DFT results

According to r²SCAN, rhombohedral Co$_4$SiGe$_3$ in R3, no. 146 has a K$_0$ of 190 GPa. According to WC, hexagonal YLaBe$_3$As$_4$ in P-6m2, no. 187 has a K$_0$ of 70 GPa. At the GGA-PBE level, monoclinic Bi$_4$LaMg$_4$Na in P2/m, no. 10 shows a K$_0$ of 35 GPa. According to MACE-MPA-0 (machine-learned potential), rhombohedral NbTaNa$_2$O$_6$ in R3, no. 146 has a K$_0$ of 111 GPa. At the PET-OMAD-S (machine-learned potential) level, trigonal W$_2$MoO$_9$ in P-3m1, no. 164 shows a K$_0$ of 227 GPa. At the GGA-PBEsol level, monoclinic ZnCdMgO$_3$ in Cm, no. 8 shows a K$_0$ of 120 GPa. At the rev-vdW-DF2 level, monoclinic SnTiSe$_4$ in C2/m, no. 12 shows a K$_0$ of 35 GPa. According to rigid-ion Morse (force field), GeMgO6SnZn in R3, No. 146 has a K$_0$ of 161 GPa. At the MACE-MPA-0 (machine-learned potential) level, tetragonal TaHf$_4$C$_5$ in I4/m, no. 87 shows a K$_0$ of 307 GPa. According to PET-OMAD-S (machine-learned potential), orthorhombic InSc$_2$Y$_3$N$_6$ in Pmm2, no. 25 has a K$_0$ of 171 GPa. At the MACE-MPA-0 (machine-learned potential) level, orthorhombic Ni$_3$Pt$_2$Co$_3$ in Pmmm, no. 47 shows a K$_0$ of 214 GPa. At the PET-OMat-S (machine-learned potential) level, rhombohedral Zn$_3$HgCdS$_5$ in R3m, no. 160 shows a K$_0$ of 60 GPa. According to MACE-MPA-0 (machine-learned potential), La5YTa2O14 in C2/m has a K$_0$ of 126 GPa. At the PET-OMat-S+D3(BJ) (machine-learned potential) level, trigonal Al$_3$Tl$_3$P$_3$SbAs$_2$ in P31m, no. 157 shows a K$_0$ of 58 GPa. In experiments on CdSe (wurtzite, P63mc), the bulk modulus is 53 GPa. According to PET-MAD-S 1.6 (machine-learned potential), zinc-blende cadmium(II) selenide has a K$_0$ of 48 GPa. At the GGA-PBEsol level, rhombohedral RbCsH$_2$ in R-3m, no. 166 shows a K$_0$ of 12 GPa. At the PET-OMAD-S (machine-learned potential) level, rhombohedral Ti$_2$Hf$_2$C$_3$N in R-3m, no. 166 shows a K$_0$ of 242 GPa. According to MACE-MPA-0+D3(BJ) (machine-learned potential), orthorhombic CdZnBe$_6$O$_8$ in Imm2, no. 44 has a K$_0$ of 149 GPa. According to PET-OMat-S (machine-learned potential), orthorhombic Ni$_2$PtFe in Pmmm, no. 47 has a K$_0$ of 188 GPa. At the PET-MAD-S 1.6 (machine-learned potential) level, tetragonal Ga$_2$SbP in P-4m2, no. 115 shows a K$_0$ of 61 GPa. According to PET-OMat-S (machine-learned potential), monoclinic Nb$_2$Ta$_2$AsP$_3$ in Cm, no. 8 has a K$_0$ of 193 GPa. According to PET-OMAD-S (machine-learned potential), AlB2-type yttrium diboride has a K$_0$ of 154 GPa. According to GGA-PBE, orthorhombic MoW$_2$Si$_6$ in Fmmm, no. 69 has a K$_0$ of 214 GPa. At the PET-MAD-S 1.6 (machine-learned potential) level, rhombohedral Pb$_2$PF in R-3m, no. 166 shows a K$_0$ of 48 GPa. According to GGA-PBE, trigonal CuLiCl$_2$ in P3m1, no. 156 has a K$_0$ of 34 GPa. According to MACE-MPA-0 (machine-learned potential), orthorhombic NiPt$_2$Co in Pmmm, no. 47 has a K$_0$ of 230 GPa. At the MACE-MPA-0 (machine-learned potential) level, monoclinic V$_2$FeMnLi$_2$O$_8$ in C2/m, no. 12 shows a K$_0$ of 90 GPa. According to PET-OMat-S (machine-learned potential), trigonal Ca$_3$Zn$_6$As$_3$BiP$_2$ in P31m, no. 157 has a K$_0$ of 54 GPa. According to SevenNet-l3i5 (machine-learned potential), monoclinic Nb$_2$YLaO$_8$ in P2, no. 3 has a K$_0$ of 134 GPa. Experimentally, CdTe (F-43m) has a bulk modulus of 43.7 GPa. At the DFT-LDA level, zinc-blende CdTe in F-43m shows a K$_0$ of 47 GPa. According to PET-OMAD-S (machine-learned potential), hexagonal HgCaAs in P-62m, no. 189 has a K$_0$ of 52 GPa. According to r²SCAN, AlIn2Ga3Sb6 in P31m has a K$_0$ of 48 GPa.